DFT results

MgNiTi₂O₆ (R3, rhombohedral) | r2SCAN+U | mean atomic volume: 10.2 A^3/atom
ScMo₂N₃ (R32, rhombohedral) | r2SCAN meta-GGA | mean atomic volume: 10.3 A^3/atom
TaS₂Cl₂ (C2/m, monoclinic) | r2SCAN+D4 | mean atomic volume: 21.9 A^3/atom
Cu₄Mg₃MoO₈ (R3̄m, rhombohedral) | HSE06 hybrid DFT | mean atomic volume: 11.7 A^3/atom
TlDy₁₅O₂₃(O₂) (P1, triclinic) | r2SCAN meta-GGA | mean atomic volume: 14.7 A^3/atom
ZrCu₄Cd (F4̄3m, cubic) | r2SCAN meta-GGA | mean atomic volume: 14.3 A^3/atom
NbSe₂ (P6₃/mmc, hexagonal) | r2SCAN+rVV10 | mean atomic volume: 22.0 A^3/atom; vs lab value: NbSe2 (P-6m2): volume = 22.24 Å³/atom (diffraction)
CdFe16Ge7O32 (P-43m) | r2SCAN+U | mean atomic volume: 10.9 A^3/atom